Calculated properties

## Y6WO12 [R-3]
r²SCAN results
mean linear thermal expansion at 300 K: 8.1 ppm/K
mean linear thermal expansion from 300 to 1000 K: 9.3 ppm/K
fully quasi harmonic thermal expansion at 300 K: 8.5 ppm/K
mean Gruneisen parameter at 300 K: 1.54
thermal pressure at 300 K: 3.7 MPa/K
zero point swelling: 0.65 % of volume

## TiAs [P63/mmc]
r²SCAN results
mean linear thermal expansion at 300 K: 9.6 ppm/K
mean linear thermal expansion from 300 to 1000 K: 10.4 ppm/K
fully quasi harmonic thermal expansion at 300 K: 10.0 ppm/K
electrons part of thermal expansion: 0.2 ppm/K
mean Gruneisen parameter at 300 K: 1.60
thermal pressure at 300 K: 3.6 MPa/K

## ZrO2 [Pca21]
r²SCAN results
mean linear thermal expansion at 300 K: 7.6 ppm/K
mean linear thermal expansion from 300 to 1000 K: 8.8 ppm/K
fully quasi harmonic thermal expansion at 300 K: 7.9 ppm/K
mean Gruneisen parameter at 300 K: 1.64
thermal pressure at 300 K: 4.5 MPa/K
zero point swelling: 0.68 % of volume
experiment: ZrO2 (phase not stated): linear thermal expansion coefficient = 10 10⁻⁶/K (technical ceramic)

## alabandite (manganese sulfide)
r²SCAN results
mean linear thermal expansion at 300 K: 14.6 ppm/K
mean linear thermal expansion from 300 to 1000 K: 15.3 ppm/K
fully quasi harmonic thermal expansion at 300 K: 15.7 ppm/K
mean Gruneisen parameter at 300 K: 1.61
thermal pressure at 300 K: 3.6 MPa/K
zero point swelling: 0.61 % of volume

## rhombohedral molybdenum diboride
r²SCAN results
mean linear thermal expansion at 300 K: 4.8 ppm/K
mean linear thermal expansion from 300 to 1000 K: 6.5 ppm/K
fully quasi harmonic thermal expansion at 300 K: 4.9 ppm/K
mean Gruneisen parameter at 300 K: 1.47
thermal pressure at 300 K: 4.3 MPa/K
zero point swelling: 0.77 % of volume
experiment: linear thermal expansion coefficient = 6.8 10⁻⁶/K (powder, along c, 300 K, high-temperature X-ray diffraction)

## CuInTe2 [I-42d]
r²SCAN+rVV10 results
mean linear thermal expansion at 300 K: 8.8 ppm/K
mean linear thermal expansion from 300 to 1000 K: 9.1 ppm/K
fully quasi harmonic thermal expansion at 300 K: 9.3 ppm/K
mean Gruneisen parameter at 300 K: 1.01
thermal pressure at 300 K: 1.4 MPa/K
zero point swelling: 0.35 % of volume
experiment: linear thermal expansion coefficient = 7.1 10⁻⁶/K (chalcopyrite, 300 K)

## La3Te4 [I-43d]
r²SCAN+rVV10 results
mean linear thermal expansion at 300 K: 15.9 ppm/K
mean linear thermal expansion from 300 to 1000 K: 16.4 ppm/K
fully quasi harmonic thermal expansion at 300 K: 17.6 ppm/K
electrons part of thermal expansion: 0.2 ppm/K
mean Gruneisen parameter at 300 K: 2.04
thermal pressure at 300 K: 2.6 MPa/K
experiment: Grüneisen parameter = 1.76 (295 K, experimental thermodynamic value from Delaire et al. 2009)

## MnCoGe [P3m1, #156]
r²SCAN results
mean linear thermal expansion at 300 K: 11.1 ppm/K
mean linear thermal expansion from 300 to 1000 K: 11.7 ppm/K
fully quasi harmonic thermal expansion at 300 K: 11.8 ppm/K
mean Gruneisen parameter at 300 K: 1.32
thermal pressure at 300 K: 4.0 MPa/K
zero point swelling: 0.50 % of volume

## SrFe4Sb12 [Im-3, #204]
r²SCAN results
mean linear thermal expansion at 300 K: 13.5 ppm/K
mean linear thermal expansion from 300 to 1000 K: 14.0 ppm/K
fully quasi harmonic thermal expansion at 300 K: 14.8 ppm/K
mean Gruneisen parameter at 300 K: 1.61
thermal pressure at 300 K: 2.8 MPa/K
zero point swelling: 0.46 % of volume

## ZrMnP [Pnma]
r²SCAN results
mean linear thermal expansion at 300 K: 10.8 ppm/K
mean linear thermal expansion from 300 to 1000 K: 12.1 ppm/K
fully quasi harmonic thermal expansion at 300 K: 11.5 ppm/K
electrons part of thermal expansion: 0.4 ppm/K
mean Gruneisen parameter at 300 K: 1.87
thermal pressure at 300 K: 4.7 MPa/K

## hexagonal delafossite copper scandium oxide
r²SCAN results
mean linear thermal expansion at 300 K: 3.9 ppm/K
mean linear thermal expansion from 300 to 1000 K: 5.3 ppm/K
fully quasi harmonic thermal expansion at 300 K: 4.0 ppm/K
mean Gruneisen parameter at 300 K: 0.64
thermal pressure at 300 K: 1.6 MPa/K
zero point swelling: 0.67 % of volume

## LaCu7O12 [Im-3, #204]
r²SCAN results
mean linear thermal expansion at 300 K: 7.9 ppm/K
mean linear thermal expansion from 300 to 1000 K: 9.7 ppm/K
fully quasi harmonic thermal expansion at 300 K: 8.2 ppm/K
mean Gruneisen parameter at 300 K: 1.43
thermal pressure at 300 K: 4.6 MPa/K
zero point swelling: 0.86 % of volume

## Zn2TeSe [P-4m2]
r²SCAN+rVV10 results
mean linear thermal expansion at 300 K: 8.1 ppm/K
mean linear thermal expansion from 300 to 1000 K: 8.5 ppm/K
fully quasi harmonic thermal expansion at 300 K: 8.4 ppm/K
mean Gruneisen parameter at 300 K: 0.90
thermal pressure at 300 K: 1.4 MPa/K
zero point swelling: 0.38 % of volume

## Ca3BN3 [P4/mmm]
r²SCAN results
mean linear thermal expansion at 300 K: 12.1 ppm/K
mean linear thermal expansion from 300 to 1000 K: 13.4 ppm/K
fully quasi harmonic thermal expansion at 300 K: 12.8 ppm/K
mean Gruneisen parameter at 300 K: 1.43
thermal pressure at 300 K: 3.1 MPa/K
zero point swelling: 0.85 % of volume

## β-tellurium trioxide
r²SCAN results
mean linear thermal expansion at 300 K: 7.7 ppm/K
mean linear thermal expansion from 300 to 1000 K: 9.6 ppm/K
fully quasi harmonic thermal expansion at 300 K: 7.8 ppm/K
mean Gruneisen parameter at 300 K: 0.91
thermal pressure at 300 K: 2.3 MPa/K
zero point swelling: 0.97 % of volume

## BaAl4Sb2O12 [I4/m]
r²SCAN results
mean linear thermal expansion at 300 K: 5.9 ppm/K
mean linear thermal expansion from 300 to 1000 K: 7.6 ppm/K
fully quasi harmonic thermal expansion at 300 K: 6.1 ppm/K
mean Gruneisen parameter at 300 K: 1.11
thermal pressure at 300 K: 2.8 MPa/K
zero point swelling: 0.78 % of volume

## 4H-germanium
r²SCAN results
mean linear thermal expansion at 300 K: 6.5 ppm/K
mean linear thermal expansion from 300 to 1000 K: 7.1 ppm/K
fully quasi harmonic thermal expansion at 300 K: 6.7 ppm/K
mean Gruneisen parameter at 300 K: 0.82
thermal pressure at 300 K: 1.4 MPa/K
zero point swelling: 0.39 % of volume
experiment: Ge (Fd-3m): linear thermal expansion coefficient = 6.1 10⁻⁶/K (273 to 373 K), Grüneisen parameter = 0.72 (298 K)

## Hf2Si [I4/mcm]
r²SCAN results
mean linear thermal expansion at 300 K: 6.9 ppm/K
mean linear thermal expansion from 300 to 1000 K: 7.4 ppm/K
fully quasi harmonic thermal expansion at 300 K: 7.1 ppm/K
mean Gruneisen parameter at 300 K: 1.46
thermal pressure at 300 K: 3.0 MPa/K
zero point swelling: 0.31 % of volume

## tin dioxide [Pbcn, #60]
r²SCAN results
mean linear thermal expansion at 300 K: 4.0 ppm/K
mean linear thermal expansion from 300 to 1000 K: 5.3 ppm/K
fully quasi harmonic thermal expansion at 300 K: 4.1 ppm/K
mean Gruneisen parameter at 300 K: 0.90
thermal pressure at 300 K: 2.3 MPa/K
zero point swelling: 0.62 % of volume
experiment: SnO2 (P42/mnm): linear thermal expansion coefficient = 4 10⁻⁶/K (298 to 623 K), Grüneisen parameter = 0.88

## delta-dinickel silicide
r²SCAN results
mean linear thermal expansion at 300 K: 10.9 ppm/K
mean linear thermal expansion from 300 to 1000 K: 11.8 ppm/K
fully quasi harmonic thermal expansion at 300 K: 11.6 ppm/K
mean Gruneisen parameter at 300 K: 1.93
thermal pressure at 300 K: 6.7 MPa/K
zero point swelling: 0.57 % of volume
experiment: linear thermal expansion coefficient = 16.5 10⁻⁶/K (298 K)

## WRu7 [P-6m2]
r²SCAN results
mean linear thermal expansion at 300 K: 6.1 ppm/K
mean linear thermal expansion from 300 to 1000 K: 6.5 ppm/K
fully quasi harmonic thermal expansion at 300 K: 6.3 ppm/K
electrons part of thermal expansion: 0.1 ppm/K
mean Gruneisen parameter at 300 K: 2.11
thermal pressure at 300 K: 6.0 MPa/K

## europium iron arsenide [I4/mmm, #139]
r²SCAN results
mean linear thermal expansion at 300 K: 14.8 ppm/K
mean linear thermal expansion from 300 to 1000 K: 14.7 ppm/K
fully quasi harmonic thermal expansion at 300 K: 15.9 ppm/K
electrons part of thermal expansion: -0.5 ppm/K
mean Gruneisen parameter at 300 K: 1.26
thermal pressure at 300 K: 2.6 MPa/K

## rhombohedral B13C2
r²SCAN results
mean linear thermal expansion at 300 K: 2.3 ppm/K
mean linear thermal expansion from 300 to 1000 K: 4.8 ppm/K
fully quasi harmonic thermal expansion at 300 K: 2.3 ppm/K
mean Gruneisen parameter at 300 K: 0.59
thermal pressure at 300 K: 1.5 MPa/K
zero point swelling: 1.16 % of volume
experiment: linear thermal expansion coefficient = 4.76 10⁻⁶/K (in the basal plane, 293 to 708 K, X-ray diffraction)

## lanthanum oxyorthosilicate [C2/c, #15]
r²SCAN results
mean linear thermal expansion at 300 K: 7.8 ppm/K
mean linear thermal expansion from 300 to 1000 K: 8.9 ppm/K
fully quasi harmonic thermal expansion at 300 K: 8.2 ppm/K
mean Gruneisen parameter at 300 K: 0.80
thermal pressure at 300 K: 1.6 MPa/K
zero point swelling: 0.65 % of volume